L12 Ni3Ge [Pm-3m], +1.6% uniaxial strain along [111]; r²SCAN; atomic volume 11.1 Å^3/atom
SrCu2O2 [I41/amd]; GGA-PBEsol; atomic volume 14.4 Å^3/atom
PdTi₂Si₂ [Immm]; MS1; atomic volume 14.9 Å^3/atom
AgLi₃Cl₄ [R3m], +2% biaxial strain in the (0001) plane; r²SCAN; atomic volume 22.4 Å^3/atom
Pd₅Sr [P6/mmm]; SevenNet-l3i5 (machine-learned potential); atomic volume 19.2 Å^3/atom; vs measured: volume 18.37 Å³/atom (diffraction)
Ni2GeO4 [Fd-3m]; HISS; atomic volume 9.8 Å^3/atom
AuSrO₂ [P4/mmm]; LDA; atomic volume 14.3 Å^3/atom
InAl2N3 [P3m1], +1% uniaxial strain along [0001]; GGA-PBEsol; atomic volume 12.1 Å^3/atom
Zn₅Cd₂S₇ [R3m]; vdW-DF; atomic volume 23.3 Å^3/atom
HfCu₂Rb₂S₄ [C222], -1.5% uniaxial strain along [001]; GGA-PBEsol; atomic volume 23.1 Å^3/atom
ordered Sc₀.₅Al₀.₅N [P4̄m2], at 2 GPa; r2SCANh; atomic volume 12.2 Å^3/atom
CoGeSTe [Cm]; r²SCAN; atomic volume 19.7 Å^3/atom
HgZn4SSe4 [R3m], +0.5% biaxial strain in the (10-10) plane; r²SCAN; atomic volume 23.4 Å^3/atom
CsBrF₂ [Pnnm]; GGA-PBEsol; atomic volume 27.3 Å^3/atom
Ti₂ZrScP₂ [I4mm]; PET-OMat-S (machine-learned potential); atomic volume 16.5 Å^3/atom
SnAgPd₂ [P4/mmm]; r2SCAN+rVV10; atomic volume 16.8 Å^3/atom
LaKPo₂ [P6₃/mmc]; r²SCAN; atomic volume 42.0 Å^3/atom
Cu₂SiTe₃ [Cm]; PET-OMat-S (machine-learned potential); atomic volume 26.6 Å^3/atom
Laves phase CsBi2 [Fd-3m]; LDA; atomic volume 36.7 Å^3/atom
Al₄AgZnAu₄Sr₂ [C2/m], at 2 GPa; GGA-PBEsol; atomic volume 20.0 Å^3/atom
AlPd₂Mg₆ [P3̄m1]; HSE06; atomic volume 18.2 Å^3/atom
CuAu-ordered GaAlAs2 [P-4m2], -2.25% biaxial strain in the (100) plane; optPBE-vdW; atomic volume 23.1 Å^3/atom
CaSbN [P21/m]; GGA-PBEsol; atomic volume 20.1 Å^3/atom
GeFBr [C2/m]; LDA; atomic volume 21.7 Å^3/atom